Simulation summary

Within PW91, the (100) surface of Ru2CuAl (Pmn21) (6.5 Å film) is found to have a work function φ of 4.8 eV.

When CsI3 (Pnma) is measured, a = 11.09, b = 6.86, c = 9.98 Å (diffraction, on the paper's own axes). Within PBE, cesium triiodide (CsI3) (Pnma) is found to have an a-axis length of 11.27 angstrom, a unit cell dimension b of 7.250 angstrom and a c of 10.50 angstrom.

Within r2SCAN, the (001) surface of ZnBi (Pbca) (4.1 Å film) is found to have an ionization potential (IP) of 4.1 eV.

Within r2SCAN, delafossite copper indium oxide(11-20) (R-3m) (6.7 Å film) is found to have a surface energy γ of 1.0 J/m^2.

Within LDA, a 2D slab of HfSSe is found to have an ionization potential (IP) of 5.8 eV.

Within PBE, a (010)-oriented surface of platinum palladium silicide PtPdSi2 (Pmc21) (18.2 Å film) is found to have a mean distance to the closest neighbouring atom of 2.426 angstrom, a vertical distance between the film's topmost and bottommost nuclei of 17.02 angstrom and a shortest nearest-neighbor distance of 2.386 angstrom.

Within LDA, the (11-20) surface of AlGa2As3 (P3m1) (10.0 Å film) (remark: doubtful: it includes the strain energy of another functional's geometry) is found to have a surface energy γ of 0.9 J/m^2.

Within MACE-MPA-0 (machine-learned potential), a neutral O vacancy (V_O) (site 5 of 6) in hafnium zirconium oxide Hf3ZrO8 (Amm2) (24-atom cell, from the pure elements) is found to have a ΔEf of 5.8 eV.

Experimentally, MgF2 (P42/mnm) has an optical gap of 11.8 eV (single crystal, approximate one-photon absorption edge). fluorite-type MgF2 (Fm-3m) was studied in HSE06@PBE, where its calculated VBM–CBM gap equals 8.5 eV.

zinc-blende SnC (F-43m) was studied in optB88-vdW, where its bulk modulus equals 115 GPa.

Within optB88-vdW, the tungsten molybdenum rhenium sulfide WMo2ReS8 (Pmm2) is found to have a density of states within about 0.4 eV of the Fermi energy of 0.247 states/eV per atom.

Cd incorporated on the Ga sublattice (Cd_Ga) in strontium gallium aluminum arsenide SrGaAl2As (P3m1) (1 in 6) was studied in vdW-DF (remark: doubtful: it includes the strain energy of another functional's geometry), where its substitutional energy equals 1.0 eV.

Within PBE, the (100) surface of HfZrO4 (Pmmn) (8.9 Å film) is found to have an ionization potential (IP) of 5.1 eV.

Nowotny–Juza lithium zinc nitride(110) (10.4 Å film) was studied in MS2, where its ionization potential (IP) equals 3.8 eV.

Within SevenNet-l3i5 (machine-learned potential), the strontium hafnium titanium oxide Sr2HfTiO6 (P4/mmm) is found to have an atomic volume of 13 Å3/atom.

A (11-20)-oriented surface of gallium aluminum nitride GaAlN2 (P3m1) (6.3 Å film) was studied in PBEsol, where its electron affinity χ equals 3.7 eV.

A 2D slab of hafnium zirconium titanium sulfide HfZr2TiS8 was studied in r2SCAN, where its electron affinity χ equals 5.5 eV.

Ge2N2O(010) (Cmc21) (5.8 Å film) was studied in PBE, where its ionization potential (IP) equals 6.4 eV.

Within r2SCAN, O incorporated on the C sublattice (O_C) in Mo3CP2 (R32) (1 in 4) is found to have a density of states within about 0.4 eV of the Fermi energy of 0.522 states/eV per atom.

Within PBEsol, the (010) surface of Lu2Se3 (Immm) (8.3 Å film) is found to have a surface energy γ of 0.5 J/m^2.

Experiment gives InP (F-43m) an electron affinity of 4.4 eV (300 K). wurtzite indium(III) phosphide(10-10) (3.6 Å film) was studied in PBE, where its electron affinity χ equals 3.6 eV.

V substituting for Ta in ZrTaNb2N4 (P3m1) (1 in 4) was studied in r2SCAN (remark: doubtful: it includes the strain energy of another functional's geometry), where its substitutional energy equals 0.4 eV.

Within PBEsol, the zinc cadmium telluride Zn3CdTe4 (P-43m) is found to have an E_f of -0.4 eV per atom.

Within PBEsol, Ni incorporated on the Co sublattice (Ni_Co) (site 1 of 2) in orthorhombic dicobalt silicide (1 in 16) is found to have a density of states within about 0.4 eV of the Fermi energy of 0.947 states/eV per atom, a spin polarization P close to the Fermi level of -6.66 %, a total spin moment ms of the cell of 4.037 μB and a max. atomic spin moment ms of 0.396 μB.

Within optB88-vdW, Ga2TeSe (P3m1) (remark: doubtful: the gap is so narrow that the bands may be inverted) is found to have an average electron effective mass of 0.08 m0.

Neutral antisite As on the Ga sublattice (As_Ga) (site 1 of 4) in indium gallium arsenide InGa2As3 (Pm) (24-atom cell) was studied in r2SCAN, where its calculated energy gap between occupied and unoccupied states equals 0.000 eV.

Ca3Ag3P2As(10-10) (P-62m) (12.1 Å film) was studied in LDA (remark: doubtful), where its work function φ equals 2.7 eV.

Within HSE06, CuPt-ordered In2PAs(11-20) (R3m) (8.5 Å film) is found to have a calculated VBM–CBM gap of 1.8 eV.

KSr2AsI2(11-20) (P-6m2) (6.7 Å film) was studied in HSE06@PBE, where its electron affinity χ equals 2.2 eV.

Within PBE, a neutral Sc-on-In antisite (site 1 of 3) in YSc2In3N6 (Cm) (24-atom cell) is found to have a mean outward relaxation of the nearest neighbours around the defect of -0.052 angstrom and a largest host-atom relaxation distance of 0.082 angstrom.

Within LDA, a (100)-oriented surface of palladium nickel indium antimonide PdNiInSb (Pmn21) (7.3 Å film) is found to have a work function φ of 4.7 eV.

As measured, undoped InGaZnO4 (R-3m) has a band gap of 3.27 eV (powder, optical gap). Within PBEsol+D3(BJ), neutral antisite Ga on the In sublattice (Ga_In) in IGZO (InGaZnO4) (R3m) (28-atom cell) is found to have a calculated largest spacing between adjacent energy levels near the Fermi level of 1.101 eV and a calculated energy gap between occupied and unoccupied states of 1.101 eV.